According to DFT (r2SCAN), rhombohedral Ca<sub>3</sub>WO<sub>6</sub> (tricalcium tungstate) (No. 146) has a calculated band gap of 3.9 eV. In experiments on Ca3WO6 (P21/c), the band gap is 3.6 eV (powder, diffuse reflectance).
According to DFT (r2SCAN), the (0001) surface of Pd3Au8In (P3m1) (slab: large) has an adsorption energy E<sub>ads</sub> of O at the r2SCAN level of 1.71 eV, an energy of adsorption of OOH (r²SCAN meta-GGA) of 4.06 eV and a difference in adsorption energy (O minus OOH) at the r2SCAN level of -2.34 eV.
At the PET-MAD corrected by r2SCAN+rVV10, by classical dynamics level, Ca3TaF11 (P-1) (element: F, temperature: 800, vacancies: 4) shows a log₁₀ D*(F) (value or upper bound, 800 K, 4% F vacancies, MD with a DFT-corrected MLIP) of -6.64 cm²/s, a log10 partial ionic conductivity of fluorine at 800 K with 4% of F sites unoccupied (DFT-corrected force-field MD, value or upper bound) of -2.03 S/cm and a F diffusion activation energy E<sub>a</sub> (4% of F sites vacant, MD with a DFT-corrected MLIP) of 0.21 eV.
At the r2SCAN+rVV10 level, orthorhombic Ca<sub>2</sub>HgN (No. 63) shows a crystal density of 5.84 g/cc, a cohesive energy of the solid of 3.35 eV/atom and a Fermi-level density of states of 0.413 per eV per atom.
According to DFT (r2SCAN), KNa2Ba2H5Br2 (I4/mmm) has a crystal density of 3.32 g/cc, a signed distance to the hull of all other phases (positive above) of 48 meV atom⁻¹ and a cohesive energy of the solid of 2.75 eV/atom.
According to hybrid DFT (HSE06), CaLaGaHfO6 (Pc) has a calculated smallest direct band-gap energy E<sub>g</sub>,dir of 6.53 eV.
At the DFT (r2SCAN) level, a (211)-oriented surface of cubic perovskite strontium manganese trioxide shows a WF of 4.5 eV.
According to DFT (r2SCAN), SrLaIr4 (R-3m) has a magnetic moment of 0.0 μB/atom.
At the r2SCAN+rVV10 level, rhombohedral Hf<sub>15</sub>Ti<sub>4</sub>C<sub>16</sub>As<sub>4</sub> (No. 166) shows a magnetic moment of 0.0 μB/atom.
According to DFT (r2SCAN), a neutral Se vacancy in Ba4As2Se (I-42d) has a ΔM<sub>tot</sub> per vacancy of 0.00 Bohr magnetons.
At the DFT (r2SCAN) level, rhombohedral CaZrN<sub>2</sub> (No. 166) shows an atomic volume of 13 Å³ per atom.
According to DFT (r2SCAN), a (10-10)-oriented surface of 6H-gallium monoarsenide has a surface energy γ of 0.8 J/m². Measurements on GaAs (F-43m) find a surface energy of 0.87 J/m² ((110) face, fracture energy, fracture experiments).
According to DFT (r2SCAN), monoclinic Zr<sub>3</sub>TiN<sub>5</sub> (No. 8) has a magnetic moment of 0.0 μB/atom.
According to r2SCAN+rVV10, monoclinic BiZn<sub>8</sub>InSn<sub>2</sub>O<sub>8</sub> (No. 8) (nonmagnetic calculation) has a formation energy from the elements of -1.2 eV/atom.
At the r2SCAN+rVV10 level, monoclinic Li<sub>8</sub>Ge<sub>2</sub>TeSe<sub>7</sub> (No. 11) shows a rigidity modulus of 14 GPa and a Young's modulus of 36 GPa.
At the DFT (r2SCAN) level, tetragonal Ba<sub>2</sub>Fe<sub>2</sub>OSe<sub>2</sub>F<sub>2</sub> (No. 139) shows a magnetic moment of 0.0 μB/atom.
According to DFT (r2SCAN), orthorhombic TmPdAs (No. 62) has an atomic volume of 19 Å³ per atom.
According to the study of a defect in DD-RSH-CAM (on r2SCAN+rVV10's structures), a boron-for-carbon substitution in hexagonal GeSi<sub>3</sub>C<sub>4</sub> (No. 186) has a DD-RSH-CAM acceptor ionisation energy of the defect, measured from the valence band edge of 0.62 eV and a deepest defect level from the nearest band edge (DD-RSH-CAM) of 0.62 eV.
According to DFT (r2SCAN), hexagonal TaWCN (No. 174) has a K<sub>0</sub> of 328 GPa.
According to r2SCAN+rVV10, pirquitasite (AZTS) (No. 82) has a K<sub>0</sub> of 65 GPa.
At the r2SCAN-L level, ZnZr4N5 (P2/m) shows a crystal density of 5.95 g/cc and a Fermi-level density of states of 0.15 per eV per atom.
At the r2SCAN+rVV10 level, rhombohedral CsBO<sub>2</sub> (caesium metaborate) (No. 166) shows a calculated band gap of 5.1 eV.
At the DFT (r2SCAN) level, a (01-11)-oriented surface of trigonal CrFe<sub>2</sub> (No. 164) shows a surface energy γ of 2.3 J/m².
According to r2SCAN+U, rhombohedral Fe<sub>7</sub>CrW<sub>12</sub>O<sub>48</sub> (No. 146) has a formation energy from the elements of -2.0 eV/atom.
According to r2SCAN, against HSE06's band edges, hydrogen at an interstitial site in orthorhombic HfSnO<sub>4</sub> (No. 65) has a donor ionization energy ΔE<sub>D</sub> from the conduction band edge of 0.02 eV, an energy separation between the deepest defect level and the nearest band edge of 0.02 eV and a formation energy of H_i⁺ at the VBM relative to H<sub>2</sub> gas of -1.88 eV.
At the the study of a defect (r2SCAN+rVV10, against HSE06's band edges) level, a phosphorus-for-sulfur substitution in cubic ZnS (zinc monosulfide) (No. 205) shows a formation energy of the defect with the Fermi level at mid-gap, under growth conditions that favour it of 1.03 eV.
At the DFT (r2SCAN) level, triclinic AlTcSi<sub>23</sub>O<sub>47</sub> (No. 1) shows a maximum local moment m<sub>max</sub> of 1.26 Bohr magnetons and a saturation magnetization of 0.03 T.
At the r2SCAN+rVV10 level, cubic Hg<sub>3</sub>CdTe<sub>4</sub> (No. 215) shows a rigidity modulus of 13 GPa and a Young's modulus of 36 GPa.
According to DFT (PBEsol), monoclinic AgVF<sub>6</sub> (No. 12) (compare: structure) has a volume V from the PBE functional revised for solids (PBEsol) of 15.90 Å³ per atom and a PBEsol formation energy of -2.320 eV/atom.
According to r2SCAN, quasi-harmonic to first order, MgWN2 (P63/mmc) has a mean linear thermal expansion coefficient at room temperature from r2SCAN of 5.3 10⁻⁶/K, a r²SCAN mean coefficient of linear thermal expansion (CLTE) between 300 and 1000 K of 6.9 10⁻⁶/K, a thermodynamic Gruneisen parameter γ<sub>th</sub> at room temperature from the r2SCAN meta-GGA of 1.48, a r2SCAN thermal pressure coefficient at room temperature of 4.32 MPa/K, a r2SCAN lattice thermal expansion coefficient (1/a)(da/dT) at room temperature of 5.0 10⁻⁶/K and a r2SCAN b-axis CTE at room temperature of 5.0 10⁻⁶/K.
According to DFT (r2SCAN), helium at an interstitial site in triclinic Hf<sub>2</sub>Ta<sub>4</sub>Rh<sub>7</sub>GeSb<sub>5</sub>Te (No. 1) (remark: in a cell of 20 atoms) has an E<sub>b</sub> of one added He atom of -0.62 eV and a volume occupied by a single inserted He atom of 2.8 Å³.
At the DFT (r2SCAN) level, the (111) surface of BeRh2O4 (Fd-3m) (remark: may be polar) shows a surface energy γ of 1.6 J/m².